chromium sulfur bromide (CrSBr) (space group Pmmn) | HSE06 | theoretical least direct gap 1.78 eV; vs measured: band gap 1.54 eV (FeOCl-type layered, scanning tunnelling spectroscopy)
Ba3MgMn6Cu2As6Te2 (space group Imm2) | HSE06 | theoretical least direct gap 0.33 eV
LiMnP (space group P4/nmm) | HSE06 | theoretical least direct gap 2.04 eV
Ba4As2Te (space group Cc) | HSE06 | theoretical least direct gap 1.76 eV
K2CoO3 (space group C2/m) | HSE06 | theoretical least direct gap 3.09 eV
MgHf2O5 (space group Cc), no spin | r²SCAN | theoretical least direct gap 5.34 eV
MnHfF6 (space group Fm-3m) | HSE06 | theoretical least direct gap 6.16 eV
trisodium borate (Na3BO3) (space group P6_3/m) | HSE06 | theoretical least direct gap 4.45 eV